DFT results

| Formula | Space group | System | Functional | Atomic volume [A^3/atom] | measured |
|---|---|---|---|---|---|
| S1 Te1 W1 | R3m | - | PBE+D3(BJ) | 20 | - |
| Mg2 O6 Si1 Zr1 | R3 | - | rigid-ion Morse (force field) | 11 | - |
| B2 TiRu | Pm-3m | - | revPBE | 15 | volume = 14.42 Å³/atom (diffraction) |
| Pb1 S2 V1 | P6₃/mmc | biaxial ε_∥ = -3%, (112̄0) plane | r²SCAN | 19 | - |